crystal	symmetry	system	method	remark	ρ(300 K) [micro-ohm cm]	measured
tetragonal NbVC	#129	-	DFT-PBEsol	-	13.1	-
tetragonal Zr2RuSi2	#127	-	DFT-r2SCAN	-	54.1	-
monoclinic Ta3CuAl2	#10	-	DFT-PBEsol	-	24.0	-
BaCaZnIn	F-43m	-	DFT-r2SCAN	doubtful	71.0	-
hexagonal LaGeAl	#194	-	DFT-PBEsol	-	38.3	LaGeAl (body-centred tetragonal, LaPtSi type, I41md): resistivity 68 μΩ cm (single crystal, 300 K)
hexagonal LaZrSi3	#194	in the LaTaSi3 lattice	DFT-r2SCAN	-	20.2	-
hexagonal YHfB4	#191	superlattice with a 2 + 2 repeat	DFT-PBEsol	-	13.0	-
cubic NbAl3	#221	-	DFT-r2SCAN	-	22.3	NbAl3 (I4/mmm): resistivity 49 μΩ cm (293 K)